DFT results

Crystal	Symmetry	Case	Functional	Computed band gap [eV]	measured
stannite Cu2MnSnS4	-	uniaxially strained by -0.75% along [100]	DFT (PBE)	0.0	unstrained Cu2MnSnS4 (stannite, I-42m): band gap 1.59 eV (direct)
Sr2TiRuO6	P4/mmm	+1.2% biaxial strain parallel to (100)	DFT (PBEsol)	0.0	-
MgZnO2	P-6m2	-1.5% biaxial strain in the (10-10) plane	DFT (PBEsol)	1.1	MgZnO2 (alloy, P63mc): band gap 4.5 eV (film)
NaAgSe	P4/nmm	-	HSE06 hybrid DFT	1.1	-
NaLiSe2	P-6m2	-	LAK	1.1	-
Sn2Si5C2Ge5	R3m	uniaxially strained by -2% along [0001]	r2SCAN meta-GGA	0.0	-
Sc2GaAlN4	Pmm2	-	HSE06 hybrid DFT	2.5	-
Na2Zn2O3	P2_1/c	-1.2% biaxial strain parallel to (100)	mBJ	3.2	-
GeSiO4	C222_1	-	HSE06@PBE	6.1	-
BaCaTi2O6	Amm2	-	HSE03	3.4	-
Ir2Co3	Immm	-0.75% biaxial strain in the (001) plane	r2SCAN meta-GGA	0.0	-
KSrBr3	P4/mbm	-	HSE06@PBE	5.0	-
Ti3Co3SiGe2	P-6	-	r2SCAN+rVV10	0.0	-
Ta3RuC2	P63/mmc	-	DFT (PBEsol)	0.0	-
AlRhCu2	P4/mmm	-	DFT (PBE)	0.0	-
Mg2ZnO3	Immm	-	GW (G0W0 from PBE)	5.0	-
marcasite-type RuAs2	Pnnm	-	revPBE	0.5	band gap 0.8 eV
MgHf2O5	Cmcm	-	SCAN	5.4	-
ZrCl4	C2/c	at the lattice parameters of TiCl4	HSE06 hybrid DFT	4.6	-
BaZnF4	Cmc21	+1% uniaxial strain along [100], other dimensions held	HSE06@PBE	7.1	-
GeBi4Te7	P-3m1	-1% biaxial strain parallel to (0001)	HSE06@PBE	0.7	unstrained GeBi4Te7 (P-3m1): band gap 0.21 eV (electrical resistivity)
spinel CdIn2O4	-	-	PBE0@PBE	3.0	-
Na3Cu5O4	Cm	-0.8% biaxial strain parallel to (001)	DFT (PBEsol)	0.9	-
ZrO2	P42/nmc	+1% uniaxial strain along [001]	GW (G0W0 from PBE)	5.6	unstrained ZrO2 (tetragonal, P42/nmc): band gap 5.8 eV
Cd2SeTe	P-4m2	-	GW (G0W0 from PBEsol)	1.0	-
VPtSe4	P-3m1	-	DFT-LDA	0.0	-
NaMnF4	P2_1/c	ferromagnetic order	r2SCAN meta-GGA	1.6	-
Ga4AlAs5	Cm	at the lattice parameters of Ga4AlP5	HSE06@PBE	1.9	Al0.2Ga0.8As (alloy, F-43m): band gap 1.7 eV (film, host layers of quantum well solar cell)
4H-ZnS	-	biaxially strained by -4.5% in the (0001) plane, cell otherwise fixed	DFT (PBE)	2.3	unstrained ZnS (4H, P63mc): band gap 3.85 eV
ScInAl2N4	I-4	-2% biaxial strain in the (001) plane	revTPSS	2.5	-
rocksalt KH	-	-	PBE0@PBE	5.2	-
Au2Ag	P6_3/mmc	at the lattice parameters of Au2Cu	PBE+D4	0.0	-